Simulation summary

With hybrid DFT (HSE06), we obtain for FeNi7 in Fm-3m (remark: without LO-TO splitting) a maximum zone-center phonon frequency (no LO-TO splitting) of 299 cm⁻¹.

Calculations on Sc4As3Se in Cmmm with MACE-MPA-0 (machine-learned potential) (remark: without LO-TO splitting) yield a maximum zone-center phonon frequency (no LO-TO splitting) of 249 cm⁻¹.

With DFT-PBEsol, we obtain for YScSn in P4/nmm, #129 (remark: without LO-TO splitting) a maximum zone-center phonon frequency (no LO-TO splitting) of 238 cm⁻¹.

Calculations on vacancy-ordered double perovskite caesium hexachloroplatinate in Fm$\bar{3}$m, #225 (at 1 GPa) with DFT-PBEsol (remark: without LO-TO splitting) yield a maximum zone-center phonon frequency (no LO-TO splitting) of 337 cm⁻¹. Experiment gives Cs2PtCl6 (Fm-3m) at ambient pressure a highest zone-centre phonon of 335 cm⁻¹ (powder, Raman).

Calculations on Au$_3$GeBi$_2$ in I4/mmm, #139 with DFT (r2SCAN) (remark: without LO-TO splitting) yield a maximum zone-center phonon frequency (no LO-TO splitting) of 174 cm⁻¹.

With DFT-PBEsol, we obtain for AgIn2Sb in Cm (remark: without LO-TO splitting) a maximum zone-center phonon frequency (no LO-TO splitting) of 131 cm⁻¹.

Calculations on Bi$_3$AsTe$_6$ in R3m, #160 with GFN1-xTB (tight binding) (remark: without LO-TO splitting) yield a maximum zone-center phonon frequency (no LO-TO splitting) of 214 cm⁻¹.

With DFT (r2SCAN), we obtain for B$_2$NSb in I$\bar{4}$2d, #122 (remark: without LO-TO splitting) a maximum zone-center phonon frequency (no LO-TO splitting) of 811 cm⁻¹.

Calculations on Y3InN in Pm-3m with MACE-MPA-0 (machine-learned potential) (remark: without LO-TO splitting) yield a maximum zone-center phonon frequency (no LO-TO splitting) of 300 cm⁻¹.

Calculations on TaHfInC in P-3m1 with DFT-PBEsol (remark: without LO-TO splitting) yield a maximum zone-center phonon frequency (no LO-TO splitting) of 652 cm⁻¹.

With SevenNet-l3i5 (machine-learned potential), we obtain for CoAgTe$_4$ in P2/m, #10 (at 0.5 GPa) (remark: without LO-TO splitting) a maximum zone-center phonon frequency (no LO-TO splitting) of 230 cm⁻¹.

With DFT-PBEsol, we obtain for Sr2MgAl in P4mm (remark: without LO-TO splitting) a maximum zone-center phonon frequency (no LO-TO splitting) of 203 cm⁻¹.

Calculations on RbPbTlBr6 in P312 (+0.75% biaxial strain in the (11-20) plane) with DFT (r2SCAN) (remark: without LO-TO splitting) yield a maximum zone-center phonon frequency (no LO-TO splitting) of 145 cm⁻¹.

Calculations on Tl$_6$MoO$_{12}$ in R$\bar{3}$, #148 with PET-OMAD-S (machine-learned potential) (remark: without LO-TO splitting) yield a maximum zone-center phonon frequency (no LO-TO splitting) of 753 cm⁻¹.

With MACE-MPA-0 (machine-learned potential), we obtain for CuAu-ordered copper indium sulfide in P$\bar{4}$m2, #115 (remark: without LO-TO splitting) a maximum zone-center phonon frequency (no LO-TO splitting) of 283 cm⁻¹. Measurements on CuInS2 (I-42d) find a highest zone-centre phonon of 328 cm⁻¹ (infrared spectroscopy).

Calculations on K$_2$AuH$_5$ in I4mm, #107 with PET-OMAD-S (machine-learned potential) (remark: without LO-TO splitting) yield a maximum zone-center phonon frequency (no LO-TO splitting) of 2007 cm⁻¹.